A sheet of W2S3Se in Pmn21 (2 layers) was studied in PBE+D3(BJ) (remark: doubtful), where its conduction band minimum below the vacuum level equals 3.54 eV. A (001) slab of bismuth phosphate (BiPO4) in Cmcm, No. 63 (7.2-Å-thick slab) was studied in DFT (PBEsol), where its computed bandgap equals 4.03 eV. Measurements on bulk BiPO4 (P21/c) find a band gap of 4.49 eV (powder, diffuse reflectance). PtSn4(001) in Ccce, No. 68 (9.6-Å-thick slab) was studied in DFT (PBEsol), where its average nearest-neighbor distance ⟨dNN⟩ equals 2.683 angstrom, its film thickness t from the outermost nuclear positions equals 8.585 angstrom and its minimum nearest-neighbour distance equals 2.644 angstrom. Within PBE+D3(BJ), a two-dimensional structure of bismuth telluroiodide (BiTeI) in P3m1, No. 156 (3L) is found to have a computed direct gap Eg,dir of 0.990 eV. When bulk BiTeI (P-3m1) is measured, the band gap is 0.38 eV.